First-principles data

[optB88-vdW] GeCSi6 in Cm: volume = 18.9 Å³/atom
[HSE06@PBE] Al6WO12 in R-3: calculated smallest direct gap = 5.057 eV
[LDA] MnCl2 in C2/m, -2.4% biaxial strain in the (001) plane: magnetic moment = 0.00 μB/atom
[LAK] Ir2N in P63/mmc: density of states within about 0.2 eV of the Fermi level = 0.920 states/eV per atom
[GW (G0W0@PBE)] Cd3STe2 in P3m1: calculated smallest direct gap = 0.769 eV
[GGA-PBEsol] Hf3ZrO8 in Pmm2: lowest optical phonon at the zone centre (negative if imaginary) = 79.10 cm⁻¹
[GGA-PBEsol] Ti3Cr2N5 in C2/m: formation energy = -1.41 eV/atom
[SevenNet-0 (machine-learned potential)] HfSi2O6 in C2: volume = 16.7 Å³/atom
[r²SCAN] rock-salt BaO, 2 GPa: calculated smallest direct gap = 2.303 eV [measured: BaO (NaCl type, Fm-3m) at ambient pressure: smallest direct gap 3.98 eV (single crystal, 2 K, direct gap at X point)]
[SevenNet-l3i5+D3(BJ) (machine-learned potential)] Al2PAs in P-4m2: volume = 21.4 Å³/atom
[LDA] V3ZrSe6Te2 in Pm: magnetic moment = 0.20 μB/atom
[GGA-PBEsol] SiO2 in C2, -1% [010] uniaxial strain: longest distance from O to its first shell of neighbours = 1.642 Å, mean transverse strain = 0.310 %
[MACE-MPA-0 (machine-learned potential)] TaVC2 in P-6m2: bulk modulus = 207 GPa
[PBE+U] Li5Co2Mn5O12 in C2: formation energy = -1.99 eV/atom
[GGA-PBEsol] PdCrO2 in C2/m, +2% isotropic strain within the (001) plane: longest distance from O to its first shell of neighbours = 1.995 Å, strain normal to the (001) plane = -1.155 %
[optB88-vdW] WS2 in P63/mmc, +3.6% biaxial strain in the (0001) plane: volume = 19.5 Å³/atom [measured: unstrained WS2 (P63/mmc): volume 17.68 Å³/atom (diffraction)]
[GGA-PBEsol] In3Ga2AlN6 in P3m1, +3% [11-20] uniaxial strain: energy relative to the unstrained cell = 6.751 meV/atom, uniaxial stress, positive in tension = 5.489 GPa
[PET-OMAD-S (machine-learned potential)] Hf3Si3N8 in R3: formation energy = -1.28 eV/atom
[SevenNet-0 (machine-learned potential)] Co3Bi2S2 in C2/m (remark: without LO-TO splitting): highest zone-center phonon = 339 cm-1
[SCAN] InSb (remark: without LO-TO splitting): highest zone-center phonon = 155 cm-1 [measured: highest zone-centre phonon 179.6 cm⁻¹ (zincblende, 300 K, polarized micro-Raman)]
[r²SCAN] MgCdHgSe3 in P3m1: hole mass (harmonic mean over directions) = 0.198 m_e, shear modulus (Hill average) = 15.30 GPa, Young's modulus (Hill average) = 41.66 GPa, elastic constant C11 = 76.27 GPa, elastic constant C12 = 40.34 GPa
[LAK] Hf3Zr2C4N in Cm, -1% isotropic strain within the (100) plane: density of states within about 0.2 eV of the Fermi level = 0.138 states/eV per atom
[GLLB-SC] Ge4SSe2Te in Pm: electron effective mass = 0.25 m_e
[LDA] BiMnS3 in C2/m, biaxially strained by +2.25% in the (010) plane, cell otherwise fixed (remark: doubtful): hole mass (harmonic mean over directions) = 0.940 m_e
[PET-OMat-S (machine-learned potential)] AgCuTa2O6 in R32, -1% [0001] uniaxial strain: volume = 11.8 Å³/atom
[vdW-DF] NbSiC2 in R3m: density of states within about 0.2 eV of the Fermi level = 0.472 states/eV per atom, mean Fermi velocity = 3.336 10⁵ m/s
[HSE06@PBE] InAlO3 in P63/mmc: calculated smallest direct gap = 4.355 eV
[PBE+U] RbNaFeO2 in C2/c: volume = 16.8 Å³/atom
[GGA-PBE] wurtzite-derived ZnSiN2, +2% isotropic strain within the (010) plane: static dielectric constant = 10.5
[r2SCAN+D3(BJ)] Al4As3P in P3m1: calculated band gap = 2.03 eV
[MACE-MPA-0 (machine-learned potential)] RhCo in Imma: volume = 12.9 Å³/atom
[GGA-PBEsol] CSi2N4 in P21/m, +1% [010] uniaxial strain: calculated smallest direct gap = 2.184 eV